crystal, symmetry, system, functional, remark, result, experiment
tetragonal LaPtZnAl2, I4mm, -, HSE06, -, calculated band gap 0.00 eV, -
1T-vanadium diselenide, -, under uniaxial strain of -1% in the [0001] direction, r2SCAN+D3(BJ), -, "density of states within about 0.2 eV of the Fermi level 0.525 states/eV per atom; mean Fermi velocity 1.803 10⁵ m/s; spin polarisation near the Fermi level 83.56 %; largest spin moment on one atom 1.300 μB; energy relative to the unstrained cell 0.239 meV/atom; uniaxial stress, positive in tension -0.350 GPa", -
monoclinic Co2NiAl3, C2/m, -1.5% isotropic strain within the (001) plane, r2SCAN+rVV10, -, volume 11.6 Å³ per atom, -
tetragonal YCuMnGe2, I-4m2, "uniaxial strain ∥ [110]: +1.5%, transverse dimensions constant", PBEsol+DMFT, -, largest lasting moment of a d shell in the paramagnet 3.151 μB; largest instantaneous moment of a d shell 3.373 μB, -
hexagonal lithium peroxide, P63/mmc, under uniaxial strain of -1.5% in the [11-20] direction, PET-OMAD-S+D3(BJ) (machine-learned potential), -, volume 7.6 Å³ per atom, unstrained LiO (P63/mmc): volume 8.37 Å³/atom (diffraction)
orthorhombic magnesium titanate (MgTiO3), Cmc21, -, r2SCAN+D3(BJ), without LO-TO splitting, top optical phonon 765 cm⁻¹, "MgTiO3 (R-3): highest zone-centre phonon 714 cm⁻¹ (powder, 293 K, Raman spectroscopy)"
cubic Pt3Rh, Pm-3m, pressurized to 2 GPa, r²SCAN, -, density of states within about 0.2 eV of the Fermi level 1.725 states/eV per atom, -
rhombohedral RbSnAs, R3m, -, HSE06, -, volume 34.0 Å³ per atom, -
body-centered cubic tantalum, -, -, MS-B86bl, -, "density of states within about 0.2 eV of the Fermi level 1.324 states/eV per atom; mean Fermi velocity 6.103 10⁵ m/s; Drude plasma energy (mean over directions) 9.097 eV; resistivity times mean free path, ρλ (mean over directions) 4.158 10⁻¹⁶ Ω m²", "plasma energy 7.2 eV (295 K, Drude fit)"
orthorhombic Ca3SiS, Imma, -, MACE-MPA-0 (machine-learned potential), -, energy of formation -0.95 eV per atom, -
Zr3Ti2NbN6, P3m1, -, vdW-DF3-opt1, doubtful: it includes the strain energy of another functional's geometry, energy of formation -1.87 eV per atom, -
Mg5S4Te, I-4m2, "+2% biaxial strain in the (001) plane, other dimensions held", PBEsol, -, static permittivity 7.5, -
K3MgCoBiO6, C2, -, HSE06, -, energy of formation -1.53 eV per atom, -
trigonal ZrVBr6, P-31m, -, rVV10, -, energy of formation -1.48 eV per atom, -
orthorhombic iron diboride (FeB2), Pmmn, -, MS-B86bl, -, density of states within about 0.2 eV of the Fermi level 0.242 states/eV per atom, -
LuY4, I4/m, on the lattice of LaY4, PBEsol, -, "resistivity times mean free path, ρλ (along c) 10.22 10⁻¹⁶ Ω m²", -